HfScN in P3m1
functional: r²SCAN
volume: 15.7 A^3/atom

ZrHf₂Ce₃P₆ in C2/m
functional: r²SCAN
volume: 21.3 A^3/atom

AlCuCsF₆ in Imma
functional: r²SCAN+U
volume: 14.3 A^3/atom

Hf7SiO16 in P-1
functional: r²SCAN
volume: 11.2 A^3/atom

Zn₅Co₃ in Fmmm
functional: r²SCAN
volume: 12.3 A^3/atom

Al₆Fe₆Sc in Immm
functional: r²SCAN
volume: 13.7 A^3/atom

RhMgNaF₆ in P3̄1c
functional: r²SCAN
volume: 12.7 A^3/atom

Bi₃La₃O₁₁ in Pn3̄
functional: r²SCAN
volume: 15.0 A^3/atom

Cu₂AgK₃Br₈ in P3̄m1
functional: r²SCAN+rVV10
volume: 30.3 A^3/atom

PuNp₂Rb₂Te₆ in C2/m
functional: r²SCAN+rVV10
volume: 41.0 A^3/atom

Sn₇Co₂Ba₃ in Cmmm
functional: r²SCAN
volume: 28.0 A^3/atom

Ba3SrRh2O9 in P-3m1
functional: r²SCAN
volume: 14.6 A^3/atom

GaZnAg₂Mg in P3m1
functional: r²SCAN
volume: 18.3 A^3/atom

Tl-2212 (TBCCO-2212)
functional: r²SCAN+U
volume: 14.9 A^3/atom
measured: volume = 14.52 Å³/atom (diffraction)

Cu₂LaCa in P2₁/m
functional: r²SCAN
volume: 24.4 A^3/atom

ZnPtMg₂ in I4̄m2
functional: r²SCAN
volume: 15.9 A^3/atom

IrMgAsO₆ in P3̄1c
functional: r²SCAN
volume: 10.5 A^3/atom

Co₆YGe₆ in Immm
functional: r²SCAN
volume: 13.3 A^3/atom

C₉H₆N₂O₂S in P1̄
functional: r²SCAN+rVV10
volume: 10.5 A^3/atom
measured: volume = 11.22 Å³/atom (293 K, diffraction)

PtFe₂Ge in P4/mmm
functional: r²SCAN
volume: 13.6 A^3/atom

Th2ScB6C3 in P6/mmm
functional: r²SCAN
volume: 11.4 A^3/atom

K2IrCl6 in Fm-3m
functional: r²SCAN+rVV10
volume: 24.6 A^3/atom

In₅Hf₃ in Cmmm
functional: r²SCAN
volume: 21.7 A^3/atom

SrVN2 in P21/c
functional: r²SCAN
volume: 14.9 A^3/atom